Simulation summary

Calculations on a (1 0 0)-oriented surface of tetragonal Nb<sub>2</sub>S [P4/nmm, no. 129] (6.7 Å film) with GGA-PBEsol yield an E<sub>surf</sub> of 2.17 J/m^2.
With r²SCAN, we obtain for a (1 0 0)-oriented surface of monoclinic IrCo<sub>7</sub>Ni<sub>2</sub> [C2/m, no. 12] (6.2 Å film) a theoretical energy gap of 0.00 eV.
Calculations on a (0 1 0)-oriented surface of monoclinic LiSbS [P2<sub>1</sub>/m, no. 11] (10.9 Å film) with HSE06 (remark: doubtful: the cells may differ in a second way, such as a distortion that only some of them made, so their differences needn't come from the stated change) yield an E<sub>surf</sub> of 0.48 J/m^2.
With HSE12s, we obtain for a (0 1 0)-oriented surface of monoclinic Y<sub>5</sub>HfN<sub>6</sub> [C2/m, no. 12] (15.2 Å film) a WF of 2.60 eV.
With rVV10, we obtain for monoclinic stannous monofluorophosphate (SnPO<sub>3</sub>F) [P2<sub>1</sub>/c, no. 14] a V/N of 15.0 A^3/atom. When SnPO3F (P21/c) is measured, the volume is 14.88 Å³/atom (diffraction).
Calculations on the (101) surface of Fe3Co2Pd [P4/mmm] (10.4 Å film) with rMS-RPBEl (remark: doubtful: it includes the strain energy of another functional's geometry) yield an E<sub>surf</sub> of 2.23 J/m^2.
With r2SCAN+SOC, we obtain for a (0 1 0)-oriented surface of orthorhombic Mg<sub>3</sub>In<sub>2</sub>Ga [Cmmm, no. 65] (20.4 Å film) a theoretical energy gap of 0.00 eV.
Calculations on Te<sub>Si</sub> in orthorhombic Ca<sub>3</sub>SiO [Imma, no. 74] (1 in 6) with HSE06 yield a theoretical largest gap near E<sub>F</sub> of 0.549 eV and a theoretical HOMO-LUMO energy gap ΔE<sub>HL</sub> of 0.000 eV. In the lab, undoped Ca3SiO (Imma) shows a band gap of 0.87 eV (powder, diffuse reflectance).
With PBEsol+SOC, we obtain for a (1 0 0)-oriented surface of orthorhombic cobalt monogermanide (CoGe) [Pnma, no. 62] (5.4 Å film) a WF of 4.79 eV.
Calculations on a (11-20)-oriented surface of hexagonal MnFe<sub>2</sub>Co [P-6m2, no. 187] (7.3 Å film) with r²SCAN (remark: doubtful) yield an E<sub>surf</sub> of 1.60 J/m^2.
With SG4, we obtain for a (11-20)-oriented surface of rhombohedral V<sub>2</sub>ZnN [R-3m, no. 166] (4.3 Å film) a WF of 3.77 eV.
Calculations on a (1 0 0)-oriented surface of tetragonal Cu<sub>5</sub>Zn<sub>2</sub>Al [I4/mmm, no. 139] (9.3 Å film) with GGA-PBEsol (remark: doubtful) yield a DOS near E<sub>F</sub> (about ±0.2 eV) of 0.272 states/eV per atom.
With HSE06, we obtain for neutral V<sub>Al</sub> (site 2 of 5) in monoclinic In<sub>2</sub>Al<sub>5</sub>As<sub>6</sub>Sb [Cm, no. 8] (42-atom cell, from the pure elements) (remark: doubtful: it includes the strain energy of another functional's geometry) a defect formation energy of 4.89 eV.
With HSE06, we obtain for orthorhombic Au<sub>6</sub>InSn<sub>3</sub> [Cmc2<sub>1</sub>, no. 36] a theoretical energy gap of 0.00 eV.
Calculations on triclinic SnGe<sub>13</sub> [P1, no. 1] with GGA-PBEsol yield a DOS near E<sub>F</sub> (about ±0.4 eV) of 0.054 states/eV per atom.
With HSEsol, we obtain for the (010) surface of Cs2CaClI3 [Immm] (15.1 Å film) an E<sub>vac</sub> − E<sub>VBM</sub> of 6.16 eV.